Computed values

gallium (Ga) (R3̄m), at 2 GPa / PET-OMat-S (machine-learned potential) (remark: without LO-TO splitting) / highest optical phonon frequency at Γ 268 cm^-1; vs measured: Ga (Cmce) at ambient pressure: highest zone-centre phonon = 246 cm⁻¹ (Raman scattering)
sinoite (disilicon dinitride oxide), +1.6% biaxial strain in the (100) plane / r²SCAN (remark: without LO-TO splitting) / highest optical phonon frequency at Γ 1088 cm^-1
Ba1 Mg1 Pd2 (R3̄m) / MACE-MPA-0 (machine-learned potential) (remark: without LO-TO splitting) / highest optical phonon frequency at Γ 246 cm^-1
barium aluminum tantalate (Ba₂AlTaO₆) (Fm3̄m) / SG4 (remark: without LO-TO splitting) / highest optical phonon frequency at Γ 782 cm^-1
Al4 Lu1 Nb1 (F4̄3m) / PBEsol+U (remark: without LO-TO splitting) / highest optical phonon frequency at Γ 500 cm^-1
L12 Pt3Ge (Pm-3m) / vdW-DF-cx (remark: without LO-TO splitting) / highest optical phonon frequency at Γ 181 cm^-1
RuRhPtAl3 (Amm2), +3% biaxial strain in the (001) plane / r²SCAN (remark: without LO-TO splitting) / highest optical phonon frequency at Γ 351 cm^-1
Nb1 Rh1 (P4/mmm), +3.6% shear strain between [100] and [001] / vdW-DF-cx (remark: without LO-TO splitting) / highest optical phonon frequency at Γ 224 cm^-1